K3ClBr2 [P-3m1] | r2SCAN | average volume per atom: 34.4 Å³/atom
OsRuRh8 [P2/m], ε_biax = -3% in the (100) plane | r2SCAN | half-trace of the in-plane stress tensor (compression negative): -22.84 GPa
Y2ZnHfO6 [C2/m] | HSE06 | calculated smallest direct gap: 5.566 eV
C6H2F4O2 [P21/c], ε_biax = +1% in the (010) plane | DD-RSH-CAM | calculated band-gap energy: 6.59 eV
YHgPb [P63mc] | PBEsol | frequency of the lowest Γ-point optical mode (negative values denote imaginary frequencies): -26.20 cm-1
FeCu2Ga3 [P4/mmm] | WC | calculated band-gap energy: 0.00 eV
In3GaN3Sb [Amm2] | r2SCAN | theoretical density: 6.448 g/cm^3 | mean distance to the closest neighbouring atom: 2.155 Å | lattice constant a: 3.673 Å | lattice constant b: 7.515 Å | c lattice constant: 10.78 Å | mean distance between the nitrogen site and the 4 closest atoms: 2.211 Å
C6H10S6 [C2], at 6 GPa | rVV10 | calculated smallest direct gap: 1.516 eV
Sb4S2Se3Te [Pm] | rev-vdW-DF2 | theoretical density: 5.477 g/cm^3 | mean distance to the closest neighbouring atom: 2.797 Å | lattice constant a: 6.943 Å | lattice constant b: 4.042 Å | c lattice constant: 9.893 Å | lattice angle β of the conventional cell: 90.86 degrees
Cs2NiIClBr2 [Pm] | r2SCAN | VRH shear modulus G: 5.80 GPa | polycrystalline Young's modulus (Hill): 14.47 GPa | VRH Poisson's ratio: 0.246 | longitudinal wave speed c_L in a polycrystal: 2.179 km s⁻¹ | isotropic aggregate V_S: 1.264 km s⁻¹
Co5NiIn6 [Cmmm] | PBEsol+DMFT | largest lasting magnetic moment of any d shell in the paramagnetic regime: 0.479 μB | maximum equal-time d-shell moment: 1.434 μB | mass enhancement m*/m: 1.894
CrTe2 [Pnnm], ε_biax = +0.5% in the (001) plane | HSE06 (remark: not the ground state) | calculated band-gap energy: 0.00 eV
In3Al2N5 [R-3m] | WC | calculated band-gap energy: 1.25 eV; vs expt.: Al0.40In0.60N (alloy, P63mc): optical gap 2.3 eV (film, 298 K, apparent gap, high residual carrier concentration, optical transmittance)
TlVF6 [R-3] | SevenNet-0 (machine-learned potential) (remark: doubtful: it relaxed to a cell whose proportions differ from the given one's by over 8%; without LO-TO splitting) | top zone-centre optical mode: 567 cm-1
NbSn2Se2S4 [C2/m], ε_biax = -0.75% in the (001) plane | LDA | calculated band-gap energy: 0.00 eV
ZrTa2SiC4 [R3m] | PBEsol | average volume per atom: 10.8 Å³/atom
Mg2Cu2Si3 [C2/m] | r2SCAN | mean distance between the copper site and the 10 closest atoms: 2.637 Å
Li2Ga2S3Te [C2] | r2SCAN | incompressibility: 42 GPa
SrIn2O4 [C2/m] | rev-vdW-DF2 (remark: doubtful: it relaxed to a cell whose proportions differ from the given one's by over 8%) | hole eff. mass (directional harmonic avg.): 1.654 m0
C14H24N2NiO15P4 [C2/c], at 0.5 GPa | r²SCAN+rVV10 (remark: without LO-TO splitting) | top zone-centre optical mode: 3422 cm-1
rhombohedral KNbO3 | mBEEF | average volume per atom: 13.4 Å³/atom; vs expt.: KNbO3 (P4mm): volume 12.98 Å³/atom (diffraction)
Rh2Ni3 [I4/mmm] | vdW-DF-cx (remark: doubtful: it includes the strain energy of another functional's geometry) | formation enthalpy: 0.08 eV per atom
CrRu2Pt6 [C2/m] | r²SCAN+rVV10 (remark: not the ground state; doubtful) | net magnetization: 0.05 μB/atom
YVSe4 [I41/a] | r2SCAN | formation enthalpy: -1.12 eV per atom